Formula & Space group & System & measured & Functional & Remark & Calculated bandgap [eV] \\
\hline
orthorhombic ordered Sn0.5Si0.5O2(010) & Cmmm & 13.0 Å thin film & - & PBE0@PBE & - & 3.80 \\
monoclinic CsGeBr2Cl(010) & Cm & 12.0 Å thin film & - & HSE06@PBE & - & 3.45 \\
hexagonal TiS2 (titanium sulfide) & P6_3/mmc & 2D sheet, 2L & TiS2 (P-3m1): band gap 1.0 eV (film, 1 layer, ARPES) & PBE & - & 0.36 \\
orthorhombic PbGePBr & Pmn2_1 & 2D sheet, 1L & - & HSE06 & - & 1.23 \\
Ir-Al compound IrAl & - & thin film exposing the (110) face, roughly 11 Å in thickness, outermost Al sites occupied by W & - & PBE & - & 0.00 \\
tetragonal Co-Ni-Al compound CoNiAl2(110) & P4/mmm & 10.2 Å thin film & - & r2SCAN & - & 0.00 \\
In2GaSe3 & P1 & - & - & PBE+D3(BJ) & - & 0.43 \\
monoclinic Hg3O2Cl2 & P2_1/c & - & - & HSE06@PBE & - & 1.26 \\
monoclinic Na4GeO3 & Cc & - & - & PBE & - & 1.97 \\
NiPO3 & C2/m & sheet, 1 layer & - & rev-vdW-DF2 & not the ground state & 0.89 \\
InAs (indium arsenide) & - & thin film exposing the (110) face, ≈13-Å-thick layer & - & PBE+D2 & - & 0.49 \\
tetragonal VLu2AsS8 & I-4m2 & - & - & PBEsol & - & 0.67 \\
α-GeTe(11-20) & R3m & 12.7 Å thin film & bulk GeTe (R3m): optical gap 0.5 eV & MS2 & - & 0.68 \\
monoclinic In2S2Se(100) & C2 & 4.9 Å thin film & - & PBEsol+D3(BJ) & - & 0.73 \\
FeCo2Ni & I-4m2 & (100) surface, 5.2 Å film & - & WC & - & 0.00 \\
MnSe & P63/mmc & (10-10) surface, 13.1 Å film & bulk MnSe (NaCl type, Fm-3m): band gap 2.5 eV & LDA & not the ground state & 0.00 \\
orthorhombic Ti-Ta-Co-Al compound TiTaCoAl3(010) & Amm2 & 5.5 Å thin film & - & PBEsol & - & 0.00 \\
monoclinic MnCdV2O7 (manganese cadmium vanadium oxide) & C2 & - & - & HSE06 & not the ground state; doubtful: the result may owe much to the strain of another method's geometry & 1.18 \\
BaZnOSe & Pm & - & - & LDA & - & 0.77 \\
rock-salt RbCl(001) & Fm-3m & 13.1 Å thin film & bulk RbCl (rocksalt, Fm-3m): band gap 8.2 eV (80 K, direct, Γ15(3/2)-Γ1 interband threshold, optical absorption) & PBE0@PBE & - & 6.81 \\
β-quartz SiO2 & - & - & SiO2 (phase not stated): band gap 9.0 eV (indirect) & B3LYP & - & 7.60 \\
tetragonal ordered Ba0.25Sr0.75FI & I4mm & - & - & PBEsol & - & 4.12 \\
CdS & P63/mmc & (11-20) surface, 3.8 Å film & bulk CdS (wurtzite, P63mc): band gap 2.5 eV (bulk) & vdW-DF-cx & - & 1.84 \\
AlIn3Sb3As & R3m & - & - & r2SCAN & - & 0.44 \\
β-Ge3N4(0001) & - & 4.6 Å thin film & - & PBE0@PBE & - & 2.30 \\
rhombohedral Ir-Cu compound IrCu(11-20) & R-3m & 8.0 Å thin film & - & vdW-DF-cx & - & 0.00 \\
TeO2 & P43212 & (101) surface, 8.1 Å film & bulk TeO2 (α, P41212): optical gap 3.75 eV & HSE06 & - & 3.47 \\
InP (indium phosphide) & - & - & band gap 1.35 eV (sphalerite, at Γ) & PBE & - & 0.63 \\
zinc-blende SiC & - & - & band gap 2.3 eV (β (cubic, 3C)) & HSE06@PBE & - & 2.28 \\
monoclinic BaSeS(010) & Cc & 9.9 Å thin film & - & PBEsol & - & 1.20 \\
monoclinic ordered Cd0.6Zn0.4S0.4Se0.6(010) & Cm & 8.3 Å thin film & - & PBE & - & 1.63 \\
orthorhombic ordered W0.5Mo0.5Se2 & Pmmn & 2D sheet, 2L & W0.5Mo0.5Se2 (monolayer, P63/mmc): optical gap 1.65 eV (monolayer, 12 K, photoluminescence) & optB88-vdW & - & 1.17 \\